optB88-vdW run on MgIrRhAl intermetallic (space group F-43m), +1% biaxial strain in the (001) plane finished: volume = 14.5 Å³/atom
DFT-r2SCAN run on Hg3Zn3Se4Te2 (space group P3m1), +1% biaxial strain in the (0001) plane finished: strain normal to the (0001) plane = -0.764 %
rVV10 run on C18H10Cl2N2O4 (space group P21/c), at 2 GPa finished: lowest optical phonon at the zone centre (negative if imaginary) = 46.53 cm⁻¹
N12 run on Fe3CoPt4 intermetallic (space group P4/mmm) (remark: doubtful: it includes the strain energy of another functional's geometry) finished: formation energy = -0.15 eV/atom
BLYP run on Cs3RhF6 (cesium rhodium fluoride) (space group C2/m) finished: calculated smallest direct gap = 2.281 eV
DFT-PBEsol run on Ba3Bi2O7 (space group I4/mmm), +3% biaxial strain in the (001) plane finished: volume = 18.2 Å³/atom
DFT-PBEsol run on ZrSnSe2S2 (space group P-4) finished: mean electron effective mass = 0.66 m_e
DFT-PBEsol run on hexagonal diamond Si (space group P63/mmc) finished: volume = 20.0 Å³/atom; vs experimental value: Si (Fd-3m): volume = 20.02 Å³/atom (diffraction)
DFT (LDA) run on Cs5AuO2Se (space group P4/mmm) (remark: without LO-TO splitting) finished: highest zone-center phonon frequency = 606 cm-1
HSE12 run on MnHfSb2 (manganese hafnium antimonide) (space group P-3m1) finished: lowest optical phonon at the zone centre (negative if imaginary) = 108.9 cm⁻¹
DFT-HSE06 run on Pb3SnHgSe5 (lead tin mercury selenide) (space group R3m) finished: calculated smallest direct gap = 0.667 eV
LAK run on Hf2ZrNbO8 (hafnium zirconium niobium oxide) (space group P-42m) finished: formation energy = -3.52 eV/atom